DFT results

According to PBE0@PBE, ordered WS₀.₇₅Se₁.₂₅ (Cm) (Cm ordered phase, 45% dissimilar pairs) has a theoretical band gap of 2.04 eV. At the DFT (PBEsol) level, InGa₂Sb₂As (P3m1) (pressurized to 6 GPa) shows a theoretical band gap of 0.27 eV. According to DFT (PBE), ordered Mg₀.₂₅Zn₀.₇₅O (Cm) (ε_biax = -2.4% in the (100) plane) has a theoretical band gap of 1.32 eV. Experiment gives Mg0.25Zn0.75O (alloy, wurtzite, P63mc) a band gap of 3.8 eV (film, 300 K, optical absorption). According to DFT (PBE), ZrTi2N3 (P-3m1) (+3% biaxial strain in the (0001) plane, other dimensions held) has a theoretical band gap of 0.00 eV. At the rev-vdW-DF2 level, ordered GeS₀.₅Se₀.₅ (Amm2) shows a theoretical band gap of 0.45 eV. Experimentally, GeS0.5Se0.5 (alloy, Pnma) has a band gap of 1.28 eV (optical absorption). At the DFT-LDA level, PbSc₂Te₄ (R3̄m) shows a theoretical band gap of 0.36 eV. At the HSE06@PBE level, GaAlO₃ (Pmn2₁) shows a theoretical band gap of 4.36 eV. In the lab, GaAlO3 (alloy, R-3c) shows a band gap of 6.45 eV (film, XPS energy-loss onset). At the r2SCAN meta-GGA level, Mg₂CdZn₃O₆ (Cm) (uniaxially strained by -0.75% along [001]) shows a theoretical band gap of 1.63 eV. At the revPBE level, KCO2 (Pbam) (+4.5% shear strain between [010] and [001]) shows a theoretical band gap of 2.85 eV. According to HSE06@PBE, CaF₂ (Pmc2₁) has a theoretical band gap of 8.62 eV. When CaF2 (Fm-3m) is measured, the band gap is 12.0 eV (approximate value). According to r2SCANh, TaVO₅ (Pmc2₁) has a theoretical band gap of 2.70 eV. According to DFT (PBEsol), BaYAs (I4/mmm) (ε_biax = +2% in the (110) plane) has a theoretical band gap of 0.00 eV. At the DFT-LDA level, Fe4Co (R-3m) (-2.4% biaxial strain in the (0001) plane) (remark: doubtful) shows a theoretical band gap of 0.00 eV. At the HSE06@PBE level, SnC₃O₈ (C2) shows a theoretical band gap of 4.84 eV. According to revTPSS, OsSbS (P2₁/c) (+4.5% uniaxial deformation along [100], cell otherwise fixed) has a theoretical band gap of 0.96 eV. Experimentally, unstrained OsSbS (P21/c) has a band gap of 1.2 eV (powder, 300 K, handbook value). At the r2SCAN meta-GGA level, Ba₂CuTeSe₆ (I4/m) shows a theoretical band gap of 0.00 eV. At the GLLB-SC level, In₃GaSe₂S₂ (P3m1) ((0001) plane strained biaxially by -4.5%, remaining dimensions unchanged) shows a theoretical band gap of 2.09 eV. According to MS2, ordered In₀.₂₅Ga₀.₇₅P (R3m) has a theoretical band gap of 1.52 eV. At the rSCAN level, Sc2ZnSnO6 (P-6m2) shows a theoretical band gap of 0.62 eV. According to DFT (PBE), ordered Sn₀.₇₅Ge₀.₂₅Te (R3m) (ε_biax = -1.2% in the (101̄0) plane) (remark: doubtful: the gap is so narrow that the bands may be crossed or inverted) has a theoretical band gap of 0.03 eV. At the DFT (PBEsol) level, Co₂PtCu₄ (R3m) shows a theoretical band gap of 0.00 eV. According to rSCAN, ScNbCo2Bi2 (R3m) (on the lattice of ScNbCo2Sb2) has a theoretical band gap of 1.02 eV. At the HSE03 level, Zn₃InScO₆ (R3m) (lattice fixed to that of Zn₃InAlO₆) shows a theoretical band gap of 3.05 eV. According to HSE06@PBE, rock-salt NaCl (Fm-3m) (+2% uniaxial strain along [001], other dimensions held) has a theoretical band gap of 6.40 eV. Experiment gives unstrained NaCl (Fm-3m) a band gap of 8.5 eV.